DFT results

crystal	space group	functional	refractive index at 589 nm with excitons	lab value
rhombohedral BiAlO3	R3c	HSE06+BSE	2.548	-
rhombohedral LaAlO$_3$	-	HSE06+BSE	2.143	refractive index = 2 (at 1240 nm, spectroscopic ellipsometry)
KNaCa$_2$Br$_6$	#146	HSE06+BSE	1.896	-
BaAl$_2$Se$_2$Te$_2$	#66	HSE06+BSE	2.673	-
BeMg$_3$S$_4$	#121	HSE06+BSE	2.328	-
thortveitite-type Y$_2$Si$_2$O$_7$	-	HSE06+BSE	1.852	Y2Si2O7 (phase not stated): refractive index = 1.738 (at 589 nm, middle principal value)